Computed values

In experiments on NiPS3 (C2/m), the optical gap is 1.8 eV (roughly, the onset of absorption above weak d–d peaks, between 10 and 400 K, by spectroscopic ellipsometry, on a single crystal). Within HSE06 hybrid DFT, NiPS3 (C2/m) is found to have a calculated band-gap energy of 2.94 eV.
Mn$_{7}$Co (Im$\bar{3}$m) was studied in r2SCAN meta-GGA, where its maximum on-site magnetic moment equals 3.71 Bohr magnetons, its magnetic polarization J equals 0.59 T, its abs(P(E$_{F}$)) equals 18 % and its energy of the lowest non-ferromagnetic order relative to the ferromagnetic state equals -198 meV per magnetic atom.